Computed values

## Mg1 O2 Zn1 [No. 123]
PET-OMAD-S (machine-learned potential) results
shear modulus (Hill average): 100.2 GPa
Young's modulus (Hill average): 252.6 GPa
highest zone-centre vibration of the computed cell: 504.3 cm⁻¹
energy of mixing from MgO and ZnO in the Fm-3m structure: -10.36 meV/atom
Poisson's ratio (Hill average): 0.260
longitudinal speed of sound in a polycrystal: 7.647 km/s

## ScGaAl2N4 [P4mm], +2% uniaxial strain along [001]
PBEsol results
shear modulus (Hill average): 163.7 GPa
Young's modulus (Hill average): 392.7 GPa
elastic constant C11: 502.8 GPa
elastic constant C12: 46.46 GPa
elastic constant C13: 143.1 GPa

## Cu1 Ir1 [No. 187]
PET-OMAD-S (machine-learned potential) results
shear modulus (Hill average): 96.61 GPa
Young's modulus (Hill average): 256.8 GPa
elastic constant C11: 439.7 GPa
elastic constant C12: 207.8 GPa
elastic constant C13: 147.7 GPa
elastic constant C33: 382.7 GPa

## CuAu-ordered InGaSb$_{2}$
PBEsol results
shear modulus (Hill average): 24.43 GPa
Young's modulus (Hill average): 62.40 GPa
elastic constant C11: 82.50 GPa
elastic constant C12: 21.40 GPa
elastic constant C13: 35.48 GPa
elastic constant C33: 70.05 GPa

## zinc-blende CdS [F-43m]
MACE-MPA-0 (machine-learned potential) results
shear modulus (Hill average): 14.18 GPa
Young's modulus (Hill average): 38.97 GPa
elastic constant C11: 60.13 GPa
elastic constant C12: 47.03 GPa
elastic constant C44: 23.64 GPa
Poisson's ratio (Hill average): 0.374
lab value: CdS (P63mc): Young's modulus = 45 GPa; CdS (hexagonal, P63mc): shear modulus = 15 GPa (293 K, polycrystal average from single-crystal data), Poisson's ratio = 0.38 (polycrystal, 293 K)

## rock-salt cesium bromide
PET-OMAD-S (machine-learned potential) results
shear modulus (Hill average): 5.51 GPa
Young's modulus (Hill average): 14.36 GPa
elastic constant C11: 28.61 GPa
elastic constant C12: 3.80 GPa
elastic constant C44: 2.98 GPa
Poisson's ratio (Hill average): 0.302
lab value: CsBr (Pm-3m): Young's modulus = 22 GPa, Poisson's ratio = 0.27; CsBr (cubic, Pm-3m): shear modulus = 8.8 GPa (polycrystal, 293 K)

## beta-H$_{2}$CdO$_{2}$, -1% biaxial strain in the (0001) plane
PBE+D3(BJ) results
shear modulus (Hill average): 23.76 GPa
Young's modulus (Hill average): 61.85 GPa
elastic constant C11: 113.6 GPa
elastic constant C12: 57.42 GPa
elastic constant C13: 25.79 GPa

## InSb (indium antimonide)
PET-OMAD-S (machine-learned potential) results
shear modulus (Hill average): 23.38 GPa
Young's modulus (Hill average): 60.45 GPa
elastic constant C11: 69.50 GPa
elastic constant C12: 38.23 GPa
elastic constant C44: 30.61 GPa
Poisson's ratio (Hill average): 0.293
lab value: shear modulus = 22.1 GPa (isotropic average of measured elastic constants), Young's modulus = 61.9 GPa (zincblende, isotropic polycrystal average), C11 = 67 GPa (single crystal, 298 K), C12 = 36.45 GPa (single crystal, 300 K), C44 = 30.2 GPa (ZnS type, single crystal, adiabatic), Poisson's ratio = 0.298 (isotropic average of measured elastic constants)